Simulation summary

When Cu4CdMg3O8 (space group No. 6) is calculated with DFT (PBEsol), the volume per atom is 12.0 Å³ per atom.
We ran DFT (PBE) on Zn7MgO8 (space group No. 6) (-1% [001] uniaxial strain) and found that its volume per atom is 12.3 Å³ per atom.
When rutile-type WO2 is calculated with DFT (PBEsol), the volume per atom is 10.8 Å³ per atom. Measurements on WO2 (P21/c) find a volume of 11.09 Å³/atom (diffraction).
We ran DFT (PBEsol) on PdCo (space group No. 166) (pressurized to 1.5 GPa) and found that its volume per atom is 12.6 Å³ per atom.
We ran DFT-LDA on Hg3Cd2ZnS3Te3 (space group No. 8) ((001) in-plane biaxial strain of -1%) and found that its volume per atom is 27.6 Å³ per atom.
We ran DFT (PBEsol) on Zr4Hf2CP5 (space group No. 156) and found that its volume per atom is 16.8 Å³ per atom.
We ran PET-OMAD-S (machine-learned potential) on Hf2Ti3SiCN3 (space group Imm2) (at 6 GPa) and found that its volume per atom is 12.0 Å³ per atom.
When Zn5STe4 (space group No. 160) is calculated with MACE-MPA-0 (machine-learned potential), the volume per atom is 28.0 Å³ per atom.
We ran DFT (PBE) on GaAlP2 (space group R3m) (+2.4% biaxial strain in the (0001) plane) and found that its volume per atom is 21.9 Å³ per atom.
When Si5C4Ge (space group No. 156) is calculated with GFN1-xTB (tight binding), the volume per atom is 13.8 Å³ per atom.
We ran PET-MAD-S 1.6 (machine-learned potential) on Ca2SrF6 (space group No. 164) ((0001) in-plane biaxial strain of -1.2%) and found that its volume per atom is 14.2 Å³ per atom.
When ellisite (Tl3AsS3) is calculated with r2SCAN meta-GGA, the volume per atom is 27.6 Å³ per atom. In experiments on Tl3AsS3 (R3m), the volume is 26.41 Å³/atom (diffraction).
We ran DFT (PBEsol) on RuZrSrBaO6 (space group No. 47) and found that its volume per atom is 13.3 Å³ per atom.
When WO3 (space group Pm-3m) (+1.6% biaxial strain in the (001) plane) is calculated with DFT (PBEsol), the volume per atom is 14.2 Å³ per atom. Experimentally, unstrained WO3 (P21/c) has a volume of 13.22 Å³/atom (diffraction).
When tetragonal HfSrO3 (space group No. 140) ((001) in-plane biaxial strain of -1.5%) is calculated with MACE-MPA-0+D3(BJ) (machine-learned potential), the volume per atom is 13.4 Å³ per atom.
We ran DFT (PBEsol) on NbV2TiO8 (space group No. 65) ((001) in-plane biaxial strain of -0.5%) and found that its volume per atom is 10.3 Å³ per atom.
When CdMg (space group No. 221) is calculated with DFT (PBEsol), the volume per atom is 20.6 Å³ per atom. Measurements on CdMg (Pmma) find a volume of 21.31 Å³/atom (diffraction).
When Mo2Nb2Ta2C3 (space group No. 12) ((001) in-plane biaxial strain of +3%) is calculated with MACE-MPA-0 (machine-learned potential), the volume per atom is 14.0 Å³ per atom.
When FeCo (space group No. 65) is calculated with DFT (PBEsol), the volume per atom is 10.9 Å³ per atom. Measurements on FeCo (Pm-3m) find a volume of 11.66 Å³/atom (diffraction).
When Zn2SSe (space group No. 156) (P3m1 chemical order, 12% hetero-pairs) is calculated with PET-OMat-S (machine-learned potential), the volume per atom is 21.9 Å³ per atom.
When ScTaC2 (space group Imma) is calculated with PET-OMAD-S (machine-learned potential), the volume per atom is 11.4 Å³ per atom.
We ran GFN1-xTB (tight binding) on AlGa2In2P5 (space group No. 160) (pressurized to 0.5 GPa) and found that its volume per atom is 23.3 Å³ per atom.
We ran vdW-DF-C09 on NbWS4 (space group P-6m2) (-0.8% biaxial strain in the (0001) plane) and found that its volume per atom is 17.7 Å³ per atom.
We ran DFT-LDA on V2WMoS8 (space group P-6m2) (-0.75% biaxial strain in the (0001) plane) (remark: doubtful) and found that its volume per atom is 16.1 Å³ per atom.
When Zr2HfCN2 (space group No. 5) is calculated with DFT (PBE), the volume per atom is 12.3 Å³ per atom.
We ran DFT (PBE) on CrB-type AlHf (pressurized to 10 GPa) and found that its volume per atom is 17.7 Å³ per atom.
We ran DFT (PBE) on ZrSi5N8 (space group No. 82) and found that its volume per atom is 10.7 Å³ per atom.
We ran DFT (PBE) on ZrTiGe2Si2 (space group F222) and found that its volume per atom is 16.4 Å³ per atom.
When HgCdTe2 (space group No. 8) (Cm chemical order, 56% hetero-pairs) is calculated with r2SCAN meta-GGA, the volume per atom is 35.4 Å³ per atom.
We ran DFT-LDA on NbCrTe4 (space group No. 10) and found that its volume per atom is 24.8 Å³ per atom.
We ran DFT (PBE) on Ge3Si (space group P-3m1) (-0.8% uniaxial strain along [0001]) and found that its volume per atom is 22.8 Å³ per atom.
When AlGaIn2SbAs3 (space group No. 25) is calculated with DFT (PBEsol), the volume per atom is 26.8 Å³ per atom.